Computed values

Task: estimate the HSE06 result for ScBa2O3 [Immm] (uniaxial [001] strain of -0.75%).
Answer: wavenumber of the lowest-lying optical phonon at the Brillouin zone centre (negative if imaginary) 82.10 cm⁻¹

Experiment gives Zn2PN3 (Cmc21) a band gap of 4.2 eV (powder, N K-edge X-ray emission and absorption spectroscopy).
Q: What does SOGGA give for wurtzite-derived Zn2PN3?
A: The theoretical energy gap is 2.7 eV.

Q: What does HSE06 give for Al3InP2As2 [R3m] (+1% isotropic strain within the (0001) plane)?
A: The theoretical energy gap is 2.1 eV.

Q: What does rMS-RPBEl give for Ag2V2C [R-3m]?
A: The DOS within ~0.2 eV of EF is 0.737 states/eV per atom.

Q: What does r2SCAN give for Al3In2As3P2 [Imm2] (P = 4 GPa)?
A: The volume per atom is 23 Å^3/atom.

Q: What does PBEsol give for Cu3AgPd2 [P4/mmm]?
A: The bulk modulus B is 167 GPa.

Q: What does HSE06 give for SnLa2Te [R-3m]?
A: The DOS within ~0.2 eV of EF is 0.173 states/eV per atom and the Fermi-surface average of vF is 4.623 10⁵ m/s.

Q: What does PBEsol give for HgCd2MgTe4 [Pm] (P = 2 GPa) (remark: without LO-TO splitting)?
A: The highest Γ-point phonon frequency is 267 cm⁻¹.

Q: What does rVV10 give for ThCaIBr5 [P1]?
A: The volume per atom is 37 Å^3/atom.

Task: estimate the HSE06 result for Cu3Mg2S4Te [R3m] (uniaxial [0001] strain of +1.5%).
Answer: DOS within ~0.2 eV of EF 0.492 states/eV per atom, strain energy Es 0.893 meV per atom and axial stress under uniaxial loading (tensile positive) 1.105 GPa

Q: What does PBEsol give for CdCu2I4 [P-42m] (remark: without LO-TO splitting)?
A: The highest Γ-point phonon frequency is 151 cm⁻¹.

Q: What does HSE03 give for FeBa2O2F2 [I4/mmm]?
A: The magnetic moment is 0.6 μB per atom.

Q: What does MS-B86bl give for AlAu2NaF6 [R-3] (remark: doubtful)?
A: The hole conductivity effective mass (directional harmonic mean) is 5.135 m₀.

Task: estimate the r2SCAN result for Nb2SrSi2C [P4/mmm].
Answer: volume per atom 18 Å^3/atom

Q: What does LDA give for PCl3 (phosphorus trichloride) [P63] (P = 1.5 GPa)?
A: The wavenumber of the lowest-lying optical phonon at the Brillouin zone centre (negative if imaginary) is 75.09 cm⁻¹.

Task: estimate the r2SCAN result for Zn8Mo [I4/mmm].
Answer: wavenumber of the lowest-lying optical phonon at the Brillouin zone centre (negative if imaginary) 87.53 cm⁻¹

Q: What does HSE06 give for Cd2Ir3Zr2 [R-3m] (remark: without LO-TO splitting)?
A: The highest Γ-point phonon frequency is 204 cm⁻¹.

Q: What does mBEEF give for BiCaSrBr [R3m]?
A: The hole conductivity effective mass (directional harmonic mean) is 0.432 m₀.

Q: What does TPSS give for Pt2Ti2GeSi [P-4m2] (+1.2% isotropic strain within the (001) plane)?
A: The strain energy Es is 1.831 meV per atom and the mean in-plane stress (negative in compression) is 2.195 GPa.

Q: What does SevenNet-l3i5+D3(BJ) (machine-learned potential) give for CdN6 [C2] (uniaxial [100] strain of -2.4%)?
A: The strain energy Es is 0.960 meV per atom and the axial stress under uniaxial loading (tensile positive) is -0.935 GPa.

Q: What does LDA give for Cu2Rh [C2/m]?
A: The DOS within ~0.2 eV of EF is 1.222 states/eV per atom.

Task: estimate the PET-MAD-S 1.6 (machine-learned potential) result for Cd5Rb [P6/mmm].
Answer: single-crystal elastic constant C44 16.50 GPa, Voigt-Reuss-Hill Poisson ratio ν_VRH 0.304, longitudinal acoustic velocity (polycrystalline average) 2.739 km/s, polycrystalline transverse sound velocity 1.454 km/s and Debye temperature from elastic wave velocities 161.3 K

Q: What does HSE06 give for InAl3Si2S2 [C2] (remark: doubtful: it includes the strain energy of another functional's geometry)?
A: The ΔE_mix vs. I-42d Al2SiS and I-42d In2SiS is -3.119 meV per atom.

Task: estimate the HSE06+D3(BJ) result for RaAl2Br6 [R3] (on the lattice of RaGa2Br6) (remark: without LO-TO splitting).
Answer: highest Γ-point phonon frequency 468 cm⁻¹

Q: What does TM give for CuSiSO2 [Pmc21]?
A: The magnetic moment is 0.1 μB per atom.

Task: estimate the DSH result for ZnMg3Ge2O8 [P-3m1].
Answer: theoretical energy gap 6.7 eV

Q: What does PBEsol give for Ru3HfTaTi [P3m1] (lattice parameters set to TiTaNbRu3 values)?
A: The ρph(300 K) in the ab plane is 20.70 μΩ cm, the c-axis ρe-ph at room temperature is 17.19 μΩ cm, the e-ph coupling constant is 0.384 and the electron MFP at room temperature is 10.34 nm.

Q: What does G0W0+BSE give for TlAsF6 (thallium hexafluoroarsenate) [R-3] (+3% isotropic strain within the (11-20) plane)?
A: The binding energy Eb of the lowest-energy direct exciton is 2.714 eV, the energy of the first bright exciton is 7.086 eV and the n_BSE(589 nm) is 1.566.

Q: What does B3LYP give for TiMgSiO5 [Cc]?
A: The theoretical Eg^dir is 4.991 eV.

Q: What does DD-PBE0+SOC give for VCsOBr3Cl [P1] (lattice parameters set to RbVOBr3Cl values)?
A: The theoretical energy gap is 2.6 eV.

Task: estimate the PET-OMAD-S (machine-learned potential) result for ZnS (zinc(II) sulfide) [P63mc] (uniaxial [1-100] strain of -0.5%).
Answer: strain energy Es 0.137 meV per atom and axial stress under uniaxial loading (tensile positive) -0.462 GPa

Task: estimate the PBEsol result for VW2Si2Ge [Cmmm].
Answer: DOS within ~0.2 eV of EF 0.671 states/eV per atom, directionally averaged bare plasma frequency 6.467 eV and ρ0λ averaged over transport directions 7.376 10⁻¹⁶ Ω m²